Simulation summary

## Co2NiPt (#63)
r2SCAN meta-GGA results
net magnetic moment μ: 1.31 Bohr magnetons per atom

## 2H-molybdenum diselenide (#194)
PBEsol, with the gap widened to HSE06's results
electronic dielectric constant with a scissor shift to the HSE06 band gap: 11.9
ε_static (E_g widened to the HSE06 value): 12.2

## (NH4)2SiF6 (ammonium hexafluorosilicate) (#225)
rev-vdW-DF2 results
mean atomic volume: 9.6 Å³/atom
lab value: (NH4)2SiF6 (P63mc): volume = 8.50 Å³/atom (290 K, diffraction)

## Li4Ba3As4 (#71)
r2SCAN meta-GGA results
modulus of rigidity: 27 GPa
elastic modulus (E): 66 GPa

## Cs2SrCdBiAs (#55)
HSE06 hybrid DFT results
theoretical smallest valence-to-conduction band separation at the same k-point: 0.59 eV

## Sr3NiO4 (#63)
r²SCAN+rVV10 results
E_form: -2.48 eV atom⁻¹

## MgNiPd2O6 (#65)
r²SCAN+U with the gap of HSE06, with independent particles results
film extinction coefficient at 365 nm: 1.65
n (film, λ = 365 nm): 3.45

## Ba3Dy2Ag2O5Te2 (#139)
HSE06 hybrid DFT results
remark: 4f levels left out
theoretical smallest valence-to-conduction band separation at the same k-point: 2.65 eV

## Rh2PdIn3Ge4 (I4/mmm)
isotropic Eliashberg theory in r²SCAN results
isotropic Eliashberg T_c: 0.0 K

## Ca3AlSb3 (#62)
r2SCAN meta-GGA results
E_form: -1.02 eV atom⁻¹

## CoSc3O6 (#148)
G0W0 from r²SCAN results
theoretical smallest vertical QP gap minus fundamental QP gap (G₀W₀ without e–h interaction): 0.00 eV

## Sr3SnI2 (#70)
r²SCAN's bands fitted to HSE06's (with spin-orbit coupling) results
E_g used (HSE06+SOC): 0.76 eV

## Si5C2N4 (010) (#36)
r2SCAN meta-GGA results
surface energy γ: 3.17 J/m²

## NaB12 (#225)
r2SCAN meta-GGA results
bulk modulus: 195 GPa

## Cs2I3O8(IO3) (#4)
HSEsol results
mean atomic volume: 18.2 Å³/atom
lab value: Cs2I3O8(IO3) (P21/c): volume = 19.29 Å³/atom (293 K, diffraction)

## Y3InTe6 (Cmc21)
r²SCAN+rVV10 results
density: 5.76 g/cc
decomposition energy (negative if stable): 51 meV per atom
cohesive energy (E_coh): 4.37 eV atom⁻¹

## corundum (alumina)
r2SCAN meta-GGA results
mean atomic volume: 8.5 Å³/atom
lab value: volume = 8.48 Å³/atom (diffraction)

## ordered Cd0.5Zn0.5O (010) (#33)
r2SCAN meta-GGA results
surface energy γ: 1.03 J/m²

## Li4Pt (I4/m)
r2SCAN meta-GGA results
r2SCAN resistivity of a square wire of width 8 nm at room temperature: 33.4 μΩ·cm

## Sc2RuSn (F-43m)
r2SCAN meta-GGA results
modulus of rigidity: 45 GPa
elastic modulus (E): 120 GPa

## Ti3Nb3Ga2 (R32), spin-orbit: if heavy
linear response in r²SCAN results
electron-phonon coupling strength from r²SCAN with any correction for spin-orbit interaction: 1.73

## SiPF7 (210) (#31)
r²SCAN+rVV10 results
surface energy γ: 0.12 J/m²

## La2ThSc3Bi4Sb2 (C2/m)
r2SCAN meta-GGA results
bulk modulus: 62 GPa

## ordered CdSnSb1.5As0.5 (#5)
HSE06 hybrid DFT results
electron complexity factor (HSE06): 0.7
HSE06 electron effective mass along the lightest direction: 0.02 m₀
m_e* (HSE06, heaviest direction): 0.03 m₀
smallest HSE06 direct gap between the first and second conduction bands near the band edge: 1.13 eV
assured n-type complexity factor calculated with the HSE06 hybrid functional: 0.7
assured m*_DOS,e (HSE06): 0.02 m₀